Q: What does r2SCAN give for copper aluminum oxide (Pna2$_1$, no. 33)?
A: The volume is 11.0 Å³ per atom.
When CuAlO2 (R-3m) is measured, the volume is 10.04 Å³/atom (diffraction).

Q: What does r2SCAN give for TaNb$_8$O (Immm, no. 71)?
A: The volume is 16.9 Å³ per atom.

Task: estimate the r2SCAN result for La$_3$Mg (P4/mmm, no. 123).
Answer: volume 34.3 Å³ per atom

Q: What does HSE06 give for LiCu$_2$TaS$_4$ (P-42m, no. 111)?
A: The volume is 23.7 Å³ per atom.

Q: What does r2SCAN+rVV10 give for LiMg$_4$Au$_3$Al$_4$O$_{12}$ (C2/m, no. 12)?
A: The volume is 9.9 Å³ per atom.

Q: What does rev-vdW-DF2 give for cadmium phosphorus triselenide (R-3, no. 148)?
A: The volume is 24.7 Å³ per atom.

Task: estimate the r2SCAN result for Sc$_3$Hf$_4$Ir$_4$Pt$_3$Sb$_7$ (R3m, no. 160).
Answer: volume 21.1 Å³ per atom

Q: What does r2SCAN+U give for CsCuF$_3$ (I4/mcm, no. 140)?
A: The volume is 16.2 Å³ per atom.

Q: What does r2SCAN give for B2 VMn (no spin)?
A: The volume is 11.6 Å³ per atom.
In experiments on VMn (Pm-3m), the volume is 12.19 Å³/atom (diffraction).

Task: estimate the r2SCAN result for Fe$_3$CoSi$_4$ (R3, no. 146).
Answer: volume 10.8 Å³ per atom

Task: estimate the r2SCAN result for orthorhombic palladium diselenide.
Answer: volume 23.1 Å³ per atom
In the lab, PdSe2 (Pbca) shows a volume of 21.20 Å³/atom (diffraction).

Task: estimate the r2SCAN result for IrSi3As3 (Cmc21).
Answer: volume 18.7 Å³ per atom

Task: estimate the r2SCAN+rVV10 result for HfTeS (P2/m, no. 10).
Answer: volume 27.0 Å³ per atom

Q: What does PBEsol give for CdIn (Pm-3m, no. 221)?
A: The volume is 24.0 Å³ per atom.

Q: What does r2SCAN give for Li$_5$AgTa$_2$Te$_8$ (P-42m, no. 111)?
A: The volume is 35.9 Å³ per atom.

Q: What does HSE06+D3 give for copper(II) selenide (P6$_3$/mmc, no. 194)?
A: The volume is 19.4 Å³ per atom.